| Formula | Space group | Functional | Remark | Result | expt. |
|---|---|---|---|---|---|
| Cr2EuKO8 | C2/m | r2SCAN meta-GGA | - | total magnetic moment per atom 0.5 μB/atom | - |
| CuPdCaAs2 | I-4m2 | r2SCAN meta-GGA | - | plasma frequency ωp 4.39 eV; rms electron group velocity at EF 7.50 ×10⁵ m/s; ρ0λ product 19.4 ×10⁻¹⁶ Ω m²; ħω_p,min 4.29 eV; maximum Drude plasma frequency 4.58 eV; resistivity scaling figure of merit ρλ for the best axis 17.4 ×10⁻¹⁶ Ω m² | - |
| NiNd2O4 | Cmce | HSE06 hybrid DFT | 4f moments left out | largest unsigned sphere-projected magnetic moment among nickel sites 1.63 μ_B | NiNd2O4 (low-temperature tetragonal (LTT) Ruddlesden-Popper, P42/ncm): ordered moment 1.59 μB (powder, for Ni, 1.5 K, earlier experiment) |
| FeMgSc2 | P4/mmm | r2SCAN meta-GGA | - | real relative permittivity (n² − k²) at 633 nm -0.62; imaginary part of the relative permittivity at 633 nm 18 | - |
| C12H24HgI2O6 | C2/m | r2SCAN+rVV10 | - | energy separation between the two highest valence bands 0.00 eV | - |
| Ga2Fe2CaC | P4/mmm | HSE06 hybrid DFT | - | calculated band-gap energy 0.0 eV | - |
| T′-samarium copper oxide | - | r2SCAN meta-GGA | - | net moment of the non-4f electrons 0.00 μB per formula unit | - |
| WLiKF6 | C2/c | r2SCAN+U | - | magnitude of the W spin magnetic moment with spin-orbit coupling 0.91 μ_B; total ms (with SOC) 1.95 μB per formula unit | - |
| Ti3Mn2Al3 | Immm | r2SCAN meta-GGA | - | enthalpy of formation -0.3 eV per atom | - |
| GaCu4Pd5 | P4/mmm | r2SCAN meta-GGA | - | electronic DOS at the Fermi energy 0.25 per eV per atom | - |
| Ba2P7Br | P21/m | r2SCAN+rVV10 | - | electron band mass 0.74 m_e | - |
| AlScCaSiO6 | P21/c | r2SCAN meta-GGA | - | E_above_hull 11 meV per atom; atomisation energy per atom 6.59 eV per atom; volumetric mass density 3.35 g/cm3 | - |
| VCN2F | Cmcm | r2SCAN+rVV10 | - | pressure coefficient of the band gap dE_g/dP 3.6 meV/GPa; calculated band gap volume deformation potential -0.13 eV; calculated derivative of the smallest direct gap with respect to ln V 0.01 eV; d ln M/d ln V 0.02; bulk modulus B 37.1 GPa | - |
| Bi2Co2NbSc | Pmn21 | r2SCAN meta-GGA | - | enthalpy of formation -0.3 eV per atom | - |
| zinc fluorozirconate | R-3 | r2SCAN meta-GGA | - | enthalpy of formation -3.5 eV per atom | - |
| SnIn2LaTe4 | P2/m | r2SCAN+rVV10 | - | enthalpy of formation -0.7 eV per atom | - |
| V2CSb | R-3m | r2SCAN meta-GGA | - | 3d orbital population per V atom (occupied states) 3.9; band center ε_3d − EF of occupied V states -2.46 eV; 2p orbital population per C atom (occupied states) 3.4; band center ε_2p − EF of occupied C states -4.34 eV; 5s orbital population per Sb atom (occupied states) 1.7; band center ε_5s − EF of occupied Sb states -9.90 eV | - |
| EuVF6 | R-3 | HSE06 hybrid DFT | - | largest unsigned sphere-projected magnetic moment among europium sites 5.91 μ_B; largest unsigned sphere-projected magnetic moment among vanadium sites 1.51 μ_B | - |
| NbNaRb2Te4 | I-42m | r2SCAN+rVV10 | - | in-plane (ab) hole effective mass 0.59 m_e; hole effective mass along the c axis 1.8 m_e | - |
| Cu3Zr4As8 | P-4m2 | r2SCAN meta-GGA | - | cell volume per atom 18 Å^3/atom | - |
| CeCaH5 | I41md | r2SCAN meta-GGA | - | total magnetic moment per atom 0.1 μB/atom | - |
| RuCoZr2 | P4/mmm | r2SCAN meta-GGA | - | electric field gradient Vzz at Zr 2.76 ×10²¹ V/m²; asymmetry parameter of the electric field gradient at Zr 1; Zr quadrupolar coupling constant CQ (absolute value) 11.8 MHz; Zr NQR frequency ν_NQR (highest line) 3.11 MHz; electric field gradient Vzz at Co -0.38 ×10²¹ V/m²; asymmetry parameter of the electric field gradient at Co 0.00 | - |
| GaNiFe2N | P4/mmm | r2SCAN meta-GGA | - | incompressibility 179 GPa | - |
| VRa2Si2O8 | P4bm | r2SCAN+U | - | average Bader volume of Ra 27.8 Å3; average Bader volume of V 8.1 Å3; average Bader volume of Si 2.9 Å3; average Bader volume of O 16.0 Å3 | - |